First-principles data

With DD-RSH-CAM, we obtain for anatase TiO2 (I41/amd) (+1.5% shear strain between [001] and [110]) a calculated E_gap of 4.6 eV. Experimentally, unstrained TiO2 (anatase, I41/amd) has a band gap of 3.2 eV.
Calculations on GaRhZr (P-6m2, #187) with r2SCAN meta-GGA yield a calculated E_gap of 0.0 eV.
Calculations on β-zinc tetraborate with r2SCAN meta-GGA yield a calculated E_gap of 6.3 eV.
With HSE06+D3, we obtain for BiGaS (C2/m, #12) (under biaxial strain of +0.5% in the (100) plane) a calculated E_gap of 0.8 eV.
With DD-r²SCANH, we obtain for carbon disulfide (P4_2/mnm, #136) (external pressure of 3 GPa) a calculated E_gap of 4.0 eV.
With HSE06 hybrid DFT, we obtain for Cu2IrNi (C2/m, #12) (under biaxial strain of -2% in the (100) plane) a calculated E_gap of 0.0 eV.
With r2SCAN meta-GGA, we obtain for Be3N2 (P63/mmc) (+3% biaxial strain in the (0001) plane, other dimensions held) a calculated E_gap of 4.1 eV. When Be3N2 (Ia-3) is measured, the band gap is 3.8 eV (film, ellipsometry).
Calculations on C6N6O3 (P2_1, #4) (ε_biax = +2.25% in the (001) plane, all other strains zero) with r²SCANh yield a calculated E_gap of 3.6 eV.
With HSE06 hybrid DFT, we obtain for rock-salt tin arsenide a calculated E_gap of 0.0 eV.
With optB86b-vdW, we obtain for I4Li2Mg (Imma, #74) a calculated E_gap of 2.4 eV.
With HSE06 hybrid DFT, we obtain for CoNi4Ru2Ge4 (P3m1) a calculated E_gap of 0.0 eV.
With DFT (PBEsol), we obtain for CoNiPtSi3 (Pmm2, #25) (under biaxial strain of +0.5% in the (100) plane) a calculated E_gap of 0.0 eV.
With HSE12s+SOC, we obtain for HfSi3Ti2 (C2/c, #15) a calculated E_gap of 0.0 eV.
With HSE06 hybrid DFT, we obtain for Cr4Se8Zr (P-3m1, #164) (non-spin-polarized) a calculated E_gap of 0.0 eV.
Calculations on C2Cl4N3P (Cmcm, #63) (external pressure of 0.5 GPa) with r²SCAN+rVV10 yield a calculated E_gap of 3.9 eV.
Calculations on Mg6PtRh2 (P-3m1, #164) with HSE06 hybrid DFT yield a calculated E_gap of 0.0 eV.
With DFT (PBEsol), we obtain for GeSc2Ti (Cmcm, #63) (remark: doubtful: it relaxed to a cell whose proportions differ from the given one's by over 8%) a calculated E_gap of 0.0 eV.
Calculations on Hf3MgN4 (Pm-3m, #221) with HISS+SOC yield a calculated E_gap of 0.0 eV.
With rVV10, we obtain for Sn2H2Cl4 (P21/c) (at 0.5 GPa) a calculated E_gap of 2.7 eV.
With MVS, we obtain for Y2H2FBr3 (P3m1) a calculated E_gap of 4.3 eV.
Calculations on MnCo4Al2In (Pmmm) with r²SCAN+rVV10 (remark: doubtful) yield a calculated E_gap of 0.0 eV.
Calculations on ordered GaAs0.8Sb0.2 (R-3m, #166) (using the In5As4Sb cell parameters) with HSE06 hybrid DFT yield a calculated E_gap of 0.0 eV.
Calculations on CdO2S12Si4Sr4Zn (P-4, #81) (under uniaxial strain of +3% in the [100] direction, other dimensions fixed) with RS-DDH yield a calculated E_gap of 4.9 eV.
With optB88-vdW, we obtain for Sr9Cd4Bi9 (Pbam) (+2% biaxial strain in the (010) plane) a calculated E_gap of 0.0 eV.